Computed values

In₂SbTe (I4₁/amd, no. 141) by r2SCAN+rVV10 => volume 28.5 Å³/atom
RuIn₈Mg₆LiF₄₀ (P-1, no. 2) by DFT-r2SCAN => volume 13.2 Å³/atom
VSi₂O₆ (C2/c, no. 15) by r2SCAN+U => volume 11.4 Å³/atom
NbCuK₂S₄ (Fddd, no. 70) by DFT-r2SCAN => volume 26.5 Å³/atom; vs experiment: volume = 26.50 Å³/atom (diffraction)
CuMg2AlS4 (I-42m) by DFT-HSE06 => volume 20.7 Å³/atom
PrCsSe₂ (R-3m, no. 166) by r2SCAN+rVV10 => volume 34.8 Å³/atom
Ca2TmInSe5 (Cmc21) by r2SCAN+rVV10 => volume 25.4 Å³/atom
Si2ON2 (Cmc21) by DFT-HSE06 => volume 11.9 Å³/atom; vs experiment: volume = 11.76 Å³/atom (diffraction)
WC-type osmium monoboride by DFT-r2SCAN => volume 10.3 Å³/atom
hexagonal Pd2Ge (P-62m) by DFT-PBEsol => volume 14.7 Å³/atom
Cu₃Pt₅ (R-3m, no. 166) by DFT-r2SCAN => volume 14.1 Å³/atom
Ga₂CoZr₆ (P-62m, no. 189) by DFT-r2SCAN => volume 19.8 Å³/atom
CoZr₃N (Cmcm, no. 63) by DFT-r2SCAN => volume 16.2 Å³/atom
NaSr9Fe5Mo5O30 (I-4) by r2SCAN+U => volume 12.2 Å³/atom
PdCuS₂ (P4₂/mmc, no. 131) by DFT-r2SCAN => volume 18.1 Å³/atom
Ru₂MoV₃ (Cmmm, no. 65) by DFT-r2SCAN => volume 13.6 Å³/atom